r2SCAN+rVV10 gives Sr4Bi2O (space group I4mm) a V/N of 31.3 Å³ per atom.
r2SCAN+rVV10 gives ThMoSi2 (space group Pnma) a V/N of 19.0 Å³ per atom.
r2SCAN+rVV10 gives galenobismutite (PbBi2S4) a V/N of 25.0 Å³ per atom. When PbBi2S4 (Pnma) is measured, the volume is 24.86 Å³/atom (diffraction).
r²SCAN gives Ag16Hg7PdGe8S32 (space group P1) a V/N of 22.9 Å³ per atom.
PBEsol predicts that V3Si2 (space group P4/mbm) has a V/N of 12.8 Å³ per atom.
r²SCAN gives VFe6Ge (space group P4/mmm) a V/N of 11.8 Å³ per atom.
r²SCAN gives Mn7Fe (space group Im-3m) a V/N of 13.7 Å³ per atom.
r²SCAN gives ScNiB4 (space group Pbam) a V/N of 8.7 Å³ per atom. Measurements on it find a volume of 8.84 Å³/atom (diffraction).
r²SCAN predicts that Y10OsAl3 (space group P63/mmc) has a V/N of 27.6 Å³ per atom.
r²SCAN gives Hf6Al7 (space group R-3m) a V/N of 18.2 Å³ per atom.
r²SCAN gives CaRh6As4 (space group P-6m2) a V/N of 15.5 Å³ per atom. In the lab, CaRh6As4 (P-6m2) shows a volume of 15.33 Å³/atom (diffraction).
r²SCAN gives Nd11Ir4Tl9 (space group Cmmm) a V/N of 26.8 Å³ per atom.
r²SCAN predicts that Mo2RhB2 (space group Pnnm) has a V/N of 11.1 Å³ per atom.
r2SCAN+rVV10 predicts that PbInTe2 (space group R-3m) has a V/N of 31.8 Å³ per atom.
r2SCAN+rVV10 predicts that CeAsO3 (space group P21/c) has a V/N of 14.1 Å³ per atom.
r²SCAN gives CsAgCO3 (space group Ibca) a V/N of 17.6 Å³ per atom.
r²SCAN gives FeAl2O4 (space group I41/amd) a V/N of 9.6 Å³ per atom. When FeAl2O4 (Fd-3m) is measured, the volume is 9.69 Å³/atom (diffraction).
r²SCAN predicts that Ba4Ag2O (space group P21/m) has a V/N of 39.8 Å³ per atom.
r²SCAN gives LiCaAlN2 (space group P21/c) a V/N of 11.4 Å³ per atom.
r2SCANh predicts that Ba15CaTe8O40 (space group P1) has a V/N of 15.6 Å³ per atom.
r2SCAN+D4 gives 1T-PtSe2 a V/N of 21.6 Å³ per atom. When PtSe2 (P-3m1) is measured, the volume is 20.18 Å³/atom (diffraction).
r2SCAN+rVV10 gives pyrite PtN2 a V/N of 9.3 Å³ per atom.
r²SCAN gives HfTi5N6 (space group C2/m) a V/N of 9.9 Å³ per atom.
r²SCAN gives Y2NbC2 (space group C2/c) a V/N of 17.5 Å³ per atom.